GGA-PBE run on CuPt2O3 (space group I4/mmm, No. 139), keeping the CuNi2O3 lattice finished: density of states within about 0.2 eV of the Fermi energy = 0.500 states/eV per atom
r²SCAN run on VRuSi (space group F-43m, No. 216) finished: density of states within about 0.2 eV of the Fermi energy = 1.433 states/eV per atom, ⟨vF⟩ = 2.395 10⁵ m/s
TPSS run on ordered In0.5Al0.5Bi (space group Amm2, No. 38) finished: density of states within about 0.2 eV of the Fermi energy = 0.382 states/eV per atom, ⟨vF⟩ = 8.884 10⁵ m/s
GGA-PBEsol run on HfNbCN (space group R3m, No. 160), (0001) plane strained biaxially by +4.5% finished: density of states within about 0.2 eV of the Fermi energy = 0.362 states/eV per atom, ⟨vF⟩ = 6.501 10⁵ m/s, energy relative to the unstrained structure = 72.06 meV per atom, mean in-plane stress (negative in compression) = 21.82 GPa
WC run on PtRu3 (space group R-3m), on the lattice of PtNi3 finished: density of states within about 0.2 eV of the Fermi energy = 0.840 states/eV per atom, ⟨vF⟩ = 6.180 10⁵ m/s
LAK run on Li4NiHg2Sn (space group R3m, No. 160), +0.8% uniaxial strain parallel to [0001] finished: density of states within about 0.2 eV of the Fermi energy = 0.318 states/eV per atom
GGA-PBEsol run on CaCu5-type LaCo5 (space group P6/mmm, No. 191), under 12 GPa finished: density of states within about 0.2 eV of the Fermi energy = 1.518 states/eV per atom, near-EF spin polarization = -68.88 %, maximum local spin moment = 1.353 μB [measured: LaCo5 (P6/mmm) at ambient pressure: ordered moment = 1.6 μB (for Co, 293 K, time-of-flight neutron powder diffraction)]
GGA-PBEsol run on TiTaVSi6 (space group P2, No. 3) finished: density of states within about 0.2 eV of the Fermi energy = 0.297 states/eV per atom
GGA-PBEsol run on PtNi3Pb2Si2 (space group Pm), on the lattice of PtNi3Ge2Si2 finished: density of states within about 0.2 eV of the Fermi energy = 0.272 states/eV per atom
GGA-PBE run on Pd2NiGe2Si (space group P-4m2, No. 115), (001) plane strained biaxially by -1.2% finished: density of states within about 0.2 eV of the Fermi energy = 0.293 states/eV per atom
r²SCAN run on IrSi2 (space group Fm-3m, No. 225), -2.4% uniaxial strain parallel to [001] finished: density of states within about 0.2 eV of the Fermi energy = 0.314 states/eV per atom, ⟨vF⟩ = 8.695 10⁵ m/s, energy relative to the unstrained structure = 0.479 meV per atom, longitudinal stress in uniaxial tension (+) or compression (−) = -0.804 GPa
r²SCAN run on B2 AuLi finished: density of states within about 0.2 eV of the Fermi energy = 0.220 states/eV per atom
WC run on VZr2N3 (space group I4/mmm) finished: density of states within about 0.2 eV of the Fermi energy = 0.538 states/eV per atom, near-EF spin polarization = 32.76 %, maximum local spin moment = 1.264 μB
PBE+D3(BJ) run on BaZn2Sn2 (space group P4/nmm), +2% biaxial strain in the (001) plane, other dimensions held (remark: doubtful) finished: density of states within about 0.2 eV of the Fermi energy = 0.316 states/eV per atom
WC run on ZrTaCN (space group P4/mmm), -0.8% uniaxial strain along [001] finished: density of states within about 0.2 eV of the Fermi energy = 0.326 states/eV per atom, ⟨vF⟩ = 8.792 10⁵ m/s
GGA-PBE run on TiMoCN (space group R3m, No. 160) finished: density of states within about 0.2 eV of the Fermi energy = 0.397 states/eV per atom, ⟨vF⟩ = 5.171 10⁵ m/s